[r²SCAN] Ag2CdSiTe4 in I-42m: high-frequency dielectric constant ε∞ = 9.36
[r²SCAN] Mn3CrSe6 in R-3, (11-23) surface: surface energy = 0.4 J/m^2
[r2SCAN+rVV10] orthorhombic ZnGeN2: mean refractive index change per unit pressure = -4.05 10⁻³ per GPa, largest stress-optical coefficient = 5.30 per TPa, maximum acousto-optic figure of merit M2 for longitudinal waves = 4.28 10⁻¹⁵ s³/kg, largest Brillouin scattering figure of merit n⁷p²/ρv = 73.9 10⁻⁹ m² s/kg
[r²SCAN] double perovskite Sr2NiWO6(101) slab in I4/m (remark: may be polar): surface energy = 1.7 J/m^2
[r2SCAN+rVV10] Li2ZnS2 (lithium zinc sulfide) in P3m1: V/N = 16 Å3/atom
[r²SCAN] cubic RhSi in P213: net magnetization = 0.0 Bohr magnetons per atom
[phonons alone in PBEsol, at 300 K] Sc5Ge3 (scandium germanide) in P63/mcm: 300 K mean free path of conduction electrons = 4.2 nm
[HSE] AgIn5Se8 (silver indium selenide) in P-42m: calculated smallest valence-to-conduction band separation at the same k-point = 1.25 eV, calculated band gap with SOC = 1.17 eV; vs lab value: band gap = 1.1 eV (polycrystal, UV-vis absorption edge)
[r²SCAN] Mg-Ag-Hg compound MgAg2Hg in I-4m2: crystallographic density Dx = 9.90 g cm⁻³, energy relative to competing phases = 4 meV atom⁻¹, cohesion energy = 2.10 eV per atom, Fermi-level density of states = 0.28 per eV per atom
[r²SCAN] Tb-Pd-Al compound TbPdAl in P-62m: compression modulus = 101 GPa
[r2SCAN+U] Mn2Te3O8 in C2/c: net magnetization = 0.0 Bohr magnetons per atom
[r2SCAN+rVV10] Ti-Ta-Mo compound TiTa2Mo in F-43m: compression modulus = 195 GPa
[r²SCAN] LiNi4Zn8 in I4/mmm, (110) surface, no spin: surface energy = 1.5 J/m^2
[HSE] SrNb2O4 (strontium niobium oxide) in Pbcm: calculated smallest valence-to-conduction band separation at the same k-point = 2.20 eV, crystallographic density Dx = 6.05 g cm⁻³, energy relative to competing phases = -49 meV atom⁻¹
[PBEsol, harmonic] TaCo2B2 in I4/mmm: softest optical mode frequency at q = 0 in GGA-PBEsol (negative if unstable) = 161 cm-1, highest Γ-point phonon frequency without LO-TO splitting (PBEsol) = 674 cm-1, PBEsol-calculated frequency of the lowest-lying cell-doubling phonon (negative for an unstable mode) = 105 cm-1, largest imaginary phonon frequency from PBEsol (shown as negative, 0 if none) = 0 cm-1, maximum phonon frequency (PBEsol) = 678 cm-1, average phonon frequency (PBEsol) = 359 cm-1
[r²SCAN] NaSc3Se4 (sodium scandium selenide) in R-3m: crystallographic density Dx = 4.55 g cm⁻³, energy relative to competing phases = 13 meV atom⁻¹, cohesion energy = 4.73 eV per atom, Fermi-level density of states = 0.46 per eV per atom